DFT results

Q: What does PBEsol give for VTaO5 (Pnma) (-1.2% equibiaxial strain in (001)) (remark: doubtful)?
A: The directional harmonic mean hole mass ⟨1/mh*⟩⁻¹ is 1.918 m_e.

Task: estimate the MACE-MPA-0 (machine-learned potential) result for Ni4GeSi3 (R3) (+3% equibiaxial strain in (0001)).
Answer: energy relative to the unstrained structure 13.50 meV atom⁻¹ and average in-plane stress (tensile positive) 5.813 GPa

Task: estimate the PBEsol result for GaAs (-1.5% equibiaxial strain in (001)).
Answer: mean atomic volume 22 Å3/atom
In the lab, unstrained GaAs (F-43m) shows a volume of 22.59 Å³/atom (diffraction).

Task: estimate the PET-MAD-S 1.6 (machine-learned potential) result for InN (F-43m).
Answer: mean atomic volume 16 Å3/atom
As measured, InN (P63mc) has a volume of 15.39 Å³/atom (diffraction).

Task: estimate the PBE+D3(BJ) result for trigonal Te (-2.4% equibiaxial strain in (0001)) (remark: without LO-TO splitting).
Answer: top zone-centre optical mode 125 cm^-1
When unstrained Te (crystalline tellurium, P3121) is measured, the highest zone-centre phonon is 142 cm⁻¹ (Raman scattering).

Task: estimate the PET-MAD-S 1.6 (machine-learned potential) result for Ga2AsSb (P3m1) (at the lattice parameters of In2AsSb) (remark: without LO-TO splitting).
Answer: top zone-centre optical mode 193 cm^-1

Task: estimate the PBEsol result for CdPb2SSe2 (Immm).
Answer: theoretical density 7.742 g/cm^3, mean nearest-neighbour distance 2.823 angstrom, a-axis lattice constant 4.113 angstrom, length of lattice vector b 6.028 angstrom, lattice parameter c 12.40 angstrom and average of the 6 shortest interatomic distances from the Cd site 2.860 angstrom

Task: estimate the PBEsol result for Fe2Co3 (C2/m).
Answer: N(E) within ~0.2 eV of EF 1.023 states/eV per atom, spin polarization near EF -41.67 % and maximum local spin moment 2.445 μ_B

Q: What does PBEsol give for MoHfN2 (P-6m2) (+2% equibiaxial strain in (0001))?
A: The N(E) within ~0.2 eV of EF is 0.654 states/eV per atom.

Task: estimate the PBE result for GaInNAs (R3m) (uniaxially strained by +2% along [0001]).
Answer: N(E) within ~0.2 eV of EF 0.123 states/eV per atom, energy relative to the unstrained structure 3.329 meV atom⁻¹ and axial stress under uniaxial loading (tensile positive) 2.694 GPa

Q: What does PBE+D3(BJ) give for Hf2Se3Te (Cm) (Cm ordered phase)?
A: The energy per atom referenced to the P21/m atomic arrangement is 0.891 meV atom⁻¹.

Task: estimate the PBE result for In2GeSiO7 (Cm) (-0.75% equibiaxial strain in (100)).
Answer: mean atomic volume 13 Å3/atom